First-principles data

Calculations on Al2GaN3 (space group Cm) with PET-OMAD-S (machine-learned potential) yield a formation energy of -1.20 eV per atom.
Calculations on α-ferrous sulfate (spins ferromagnetic) with PBE yield a magnetic moment of 0.67 μB per atom.
Calculations on GeN8Si5 (space group Pm) (-1% uniaxial strain along [010]) with HSE06@PBE yield a theoretical smallest direct gap of 5.663 eV.
Calculations on zinc selenide (space group P63mc) (on the lattice of ZnS) with r2SCAN yield a mean distance to the nearest neighbour of 2.333 Å and a mean distance from the Se site to its 4 nearest neighbours of 2.335 Å.
Calculations on MoNb (space group Pm-3m) with vdW-DF-cx yield a bulk modulus of 235 GPa.
With r2SCAN, we obtain for BaO6SrZr2 (space group P4/mmm) (at 1.5 GPa) a lattice constant a of 5.893 Å, a lattice constant c of 4.165 Å, a density of 5.780 g/cm³, a mean distance to the nearest neighbour of 2.254 Å, a shortest distance from Ba to its first shell of neighbours of 2.946 Å and a longest distance from Ba to its first shell of neighbours of 2.963 Å.
With LDA, we obtain for a two-dimensional crystal of HfS3Se3W2 (+0.5% biaxial strain in its plane) (remark: doubtful) an electron affinity of 5.56 eV.
With optB88-vdW, we obtain for PtS4Zr (space group C2/m) (+0.75% biaxial strain in the (100) plane) an energy relative to the unstrained cell of 1.012 meV/atom and a mean in-plane stress, positive in tension of 1.024 GPa.
Calculations on Au2Sn5 (space group I4/mmm) (at 8 GPa) with TPSS yield a volume of 21.7 Å³ per atom.
Calculations on Bi4PO4Cl (space group C2/m) with PBEsol yield a density of 8.815 g/cm³, a mean distance to the nearest neighbour of 2.389 Å, a lattice constant a of 12.37 Å, a lattice constant b of 3.825 Å, a lattice constant c of 7.922 Å and a β of the conventional cell of 103.8 °.
With HSE06@PBE, we obtain for silica (space group P213) a theoretical smallest direct gap of 7.500 eV. When SiO2 (P42/mnm) is measured, the optical gap is 8.75 eV (single crystal, 290 K, optical absorption threshold).
Calculations on manganese selenide (space group I-4m2) with PBE+U yield a bulk modulus of 46 GPa.
With r2SCAN, we obtain for rock salt lithium chloride (-2% biaxial strain in the (001) plane) a hole mass (harmonic mean over directions) of 1.110 m_e, an energy relative to the unstrained cell of 3.043 meV/atom and a mean in-plane stress, positive in tension of -1.533 GPa.
With PET-OMAD-S (machine-learned potential), we obtain for Cu5Ni (space group C2/m) a volume of 11.1 Å³ per atom.
Calculations on a two-dimensional crystal of Ga4S3Se (-0.8% uniaxial strain in its plane, at right angles to a shortest lattice vector) with r2SCAN yield a theoretical band gap of 2.76 eV.
With MACE-MPA-0 (machine-learned potential), we obtain for MnNi2Pt (space group C2/m) a shear modulus (Hill average) of 79.16 GPa, a Young's modulus (Hill average) of 205.7 GPa, a Poisson's ratio (Hill average) of 0.299, a longitudinal speed of sound in a polycrystal of 4.840 km/s, a transverse speed of sound in a polycrystal of 2.591 km/s and an elastic Debye temperature of 367.0 K.
With LAK, we obtain for C2GeSi2Sn (space group P3m1) (remark: doubtful: it includes the strain energy of another functional's geometry) a formation energy of 0.47 eV per atom.
Calculations on Mg3Zn3S5Te (space group P3m1) with r2SCAN yield an electron effective mass of 0.23 electron masses.
Calculations on Ag3Au3Sn2 (space group Pmm2) with PBEsol+D3(BJ) (remark: doubtful: it includes the strain energy of another functional's geometry) yield a formation energy of 0.02 eV per atom.
With MACE-MPA-0+D3(BJ) (machine-learned potential), we obtain for Hg2Se4Sn (space group I-4) (-3% biaxial strain in the (001) plane) a volume of 27.6 Å³ per atom. When unstrained Hg2Se4Sn (I-4) is measured, the volume is 27.55 Å³/atom (diffraction).
With PBE, we obtain for MgMn5S3Se3 (space group P3m1) a volume of 24.3 Å³ per atom.
With r2SCAN, we obtain for Cu (space group Fm-3m) a volume of 11.5 Å³ per atom. Experiment gives Cu (Fm-3m) a volume of 11.49 Å³/atom (180 K, diffraction).
Calculations on Al3La2O9Y (space group Cmmm) with PBE0@PBE yield a theoretical band gap of 5.65 eV.
With MACE-MPA-0 (machine-learned potential), we obtain for C4NbTi3 (space group R-3m) an elastic constant C44 of 220.1 GPa.
With LAK, we obtain for monoclinic aluminum niobate a theoretical smallest direct gap of 4.330 eV.
With PBEsol, we obtain for FeLaNi4 (space group P-6m2) (+1.5% biaxial strain in the (0001) plane) a lattice constant a of 5.043 Å, a lattice constant c of 3.877 Å, a density of 8.354 g/cm³, a mean distance to the nearest neighbour of 2.504 Å, a shortest distance from Ni to its first shell of neighbours of 2.422 Å and a longest distance from Ni to its first shell of neighbours of 2.528 Å.
With LDA, we obtain for Cd3CuO6Zn2 (space group P3m1) a magnetic moment of 0.00 μB per atom.
With rSCAN, we obtain for Cu6TaTi (space group Pmm2) (remark: doubtful: it includes the strain energy of another functional's geometry) a formation energy of 0.00 eV per atom.
Calculations on a two-dimensional crystal of S2SnZn (on the lattice of SnZnSe2) with PBEsol yield an electron effective mass of 0.18 electron masses.
Calculations on InGaS2 (space group P-6m2) (+2.25% biaxial strain in the (0001) plane) with r2SCAN+D3(BJ) yield a theoretical band gap of 1.02 eV.
With MACE-MPA-0 (machine-learned potential), we obtain for AlBNP (space group Pmc21) a formation energy of -0.57 eV per atom.
Calculations on CrN2O2Y2 (space group P-6m2) (at 2.5 GPa) with PBE yield a volume of 12.7 Å³ per atom.